Simulation summary

DD-r2SCANH with spin-orbit coupling predicts that O4 Y2 [C2/m, No. 12] has an excess of the smallest direct bandgap over the fundamental bandgap at the DD-r2SCANH level of 0.16 eV.
DFT-PBEsol predicts that Ga8 Pd16 Po1 Zr7 [Fm-3m, No. 225] has a crystallographic density D_x of 9.82 g cm⁻³, a signed distance to the hull of all other phases (positive above) of 106 meV/atom and a DOS at E_F of 0.74 per eV per atom.
DFT-r2SCAN predicts that the (110) Fe1 Mn2 Si1 surface [F-43m, No. 216] has an E_ads(O) from r2SCAN of -1.38 eV, an E_ads(C) from r2SCAN of 2.00 eV and a carbon adsorption energy minus oxygen adsorption energy with the r2SCAN meta-GGA functional of 3.38 eV.
r2SCAN+rVV10 gives Ca1 O4 Y1 [Cm, No. 8] a magnetic moment of 0.00 Bohr magnetons per atom.
r2SCAN+rVV10 gives the (110) surface of Sr2AuBi [Fm-3m] a surface energy γ of 0.67 J/m2.
DFT-r2SCAN predicts that Na1 Ni1 Zr1 [Cmcm, No. 63] has a crystallographic density D_x of 4.16 g cm⁻³, a signed distance to the hull of all other phases (positive above) of 207 meV/atom, an E_coh of 3.90 eV atom⁻¹ and a DOS at E_F of 0.37 per eV per atom.
DFT-r2SCAN predicts that the (100) Hf4 Ir1 Rh5 surface [Cmmm, No. 65] has a surface energy γ of 1.87 J/m2.
DFT-r2SCAN gives Au2 Mg1 [I4/mmm, No. 139] an E_f of -0.47 eV atom⁻¹.
DFT-r2SCAN predicts that Ga1 Rh5 Zr2 [Pbam, No. 55] has a magnetic moment of 0.00 Bohr magnetons per atom.
r2SCAN+rVV10 gives wurtz-stannite Cu2HgSiS4 a cell volume per atom of 19.0 Å3/atom.
DFT-r2SCAN gives the (110) Au1 Ba2 Bi1 surface [Fm-3m, No. 225] a surface energy γ of 0.48 J/m2.
DFT-r2SCAN predicts that CrB-type MnB has a cell volume per atom of 8.3 Å3/atom. When MnB (Pnma) is measured, the volume is 8.58 Å³/atom (diffraction).
DFT-r2SCAN gives the (113) Ge1 Rh5 V2 surface [P4/mmm, No. 123] a surface energy γ of 2.16 J/m2.
DFT-PBEsol predicts that B2 Ir2 La3 N3 [I4/mmm, No. 139] has a magnetic moment of 0.00 Bohr magnetons per atom.
r2SCAN+rVV10 gives the (10-1) double perovskite Sr2LaBiO6 surface a surface energy γ of 1.14 J/m2.
DFT-r2SCAN gives Co1 Mn1 P2 [Pmn21, No. 31] a cell volume per atom of 11.7 Å3/atom.
DFT-r2SCAN predicts that Hf5B6 [Cmmm] has a crystallographic density D_x of 11.97 g cm⁻³, a signed distance to the hull of all other phases (positive above) of 17 meV/atom, an E_coh of 7.13 eV atom⁻¹ and a DOS at E_F of 0.31 per eV per atom.
DFT-HSE06 predicts that ordered Mg0.25Hg0.75S [P-43m, No. 215] has a magnetic moment of 0.00 Bohr magnetons per atom.
DFT-r2SCAN gives Y2NbCo2 [Immm] a crystallographic density D_x of 6.63 g cm⁻³, a signed distance to the hull of all other phases (positive above) of 64 meV/atom, an E_coh of 4.86 eV atom⁻¹ and a DOS at E_F of 0.75 per eV per atom.
DFT-HSE06 gives DyAgSe2 [I41md] (remark: 4f levels left out) a calculated E_g (direct) of 2.47 eV and a calculated band gap including spin-orbit coupling of 1.42 eV.
DFT-r2SCAN predicts that the (210) Ge2 Hf2 Zr1 surface [P4/mbm, No. 127] has a surface energy γ of 2.08 J/m2.
DFT-r2SCAN predicts that Cr2 O7 Rb2 [P-1, No. 2] has a cell volume per atom of 17.8 Å3/atom. Experimentally, it has a volume of 17.71 Å³/atom (293 K, diffraction).
r2SCAN+rVV10 gives Bi1 Se3 Te1 [P21/m, No. 11] a cell volume per atom of 31.1 Å3/atom.
r2SCAN0 predicts that Ba24 Ca1 O36 Sr11 [Pmm2, No. 25] has a cell volume per atom of 19.5 Å3/atom.